{"formula": "HfTi2NbO8", "sg": "Cmmm", "xc": "GGA-PBEsol", "mean atomic volume [Å^3/atom]": 11}
{"formula": "antifluorite Li2Te", "xc": "PET-MAD-S 1.6 (machine-learned potential)", "mean atomic volume [Å^3/atom]": 23, "experimental value": "volume = 22.93 Å³/atom (diffraction)"}
{"formula": "LaBi2FeO6", "sg": "No. 146", "case": "pressure: 5 GPa", "xc": "PET-OMat-S (machine-learned potential)", "mean atomic volume [Å^3/atom]": 15}
{"formula": "MgZnSn2O6", "sg": "No. 146", "case": "-1.5% biaxial strain parallel to (0001)", "xc": "rigid-ion Morse (force field)", "mean atomic volume [Å^3/atom]": 11}
{"formula": "AuCu3-type LaPd3", "xc": "RPBE", "mean atomic volume [Å^3/atom]": 20, "experimental value": "volume = 18.98 Å³/atom (diffraction)"}
{"formula": "PbZnSe2", "sg": "I4/mcm", "xc": "GGA-PBE", "mean atomic volume [Å^3/atom]": 24}
{"formula": "ScBiFe2O6", "sg": "R3", "xc": "GGA-PBEsol", "mean atomic volume [Å^3/atom]": 11}
{"formula": "WMo6C7", "sg": "No. 187", "case": "pressure: 6 GPa", "xc": "MACE-MPA-0 (machine-learned potential)", "mean atomic volume [Å^3/atom]": 10}
{"formula": "GeHf3O8", "sg": "No. 65", "xc": "GGA-PBE", "mean atomic volume [Å^3/atom]": 12}
{"formula": "GeSnSTe", "sg": "No. 160", "xc": "MACE-MPA-0 (machine-learned potential)", "mean atomic volume [Å^3/atom]": 27}
{"formula": "rock-salt ZnO", "sg": "Fm-3m", "xc": "PBE+U", "mean atomic volume [Å^3/atom]": 10, "experimental value": "ZnO (P63mc): volume = 11.90 Å³/atom (293 K, diffraction)"}
{"formula": "HfZr3Se8", "sg": "P-4m2", "xc": "DFT-LDA", "mean atomic volume [Å^3/atom]": 23}
{"formula": "LuAl3O6", "sg": "No. 146", "xc": "r²SCAN", "mean atomic volume [Å^3/atom]": 10}
{"formula": "NbSnSi4Ge6", "sg": "No. 21", "xc": "GGA-PBE", "mean atomic volume [Å^3/atom]": 24}
{"formula": "CuAu-ordered GaInSb2", "case": "pressure: 1.5 GPa", "xc": "r²SCAN", "mean atomic volume [Å^3/atom]": 31}
{"formula": "ScLu2AlO6", "sg": "No. 146", "xc": "GGA-PBE", "mean atomic volume [Å^3/atom]": 12}
{"formula": "HfNb5N6", "sg": "No. 12", "case": "uniaxial strain ∥ [100]: -1.5%", "xc": "GGA-PBE", "mean atomic volume [Å^3/atom]": 11}
{"formula": "Y2GeSiO7", "sg": "No. 8", "xc": "GGA-PBE", "mean atomic volume [Å^3/atom]": 14}
{"formula": "AlRu", "sg": "No. 166", "xc": "r²SCAN", "mean atomic volume [Å^3/atom]": 14, "experimental value": "AlRu (Pm-3m): volume = 13.39 Å³/atom (diffraction)"}
{"formula": "In2AlP3", "sg": "No. 156", "xc": "GGA-PBE", "mean atomic volume [Å^3/atom]": 25}
{"formula": "MgHgCl2Br2", "sg": "No. 8", "xc": "PET-OMat-S+D3(BJ) (machine-learned potential)", "mean atomic volume [Å^3/atom]": 26}
{"formula": "V5CN4", "sg": "No. 166", "case": "+2% biaxial strain parallel to (11-20)", "xc": "r²SCAN", "mean atomic volume [Å^3/atom]": 9}
{"formula": "HgTe", "sg": "No. 181", "xc": "DFT-LDA", "mean atomic volume [Å^3/atom]": 30, "experimental value": "HgTe (F-43m): volume = 33.85 Å³/atom (diffraction)"}
{"formula": "GeSb2S4", "sg": "No. 160", "case": "pressure: 6 GPa", "xc": "vdW-DF-C09", "mean atomic volume [Å^3/atom]": 21}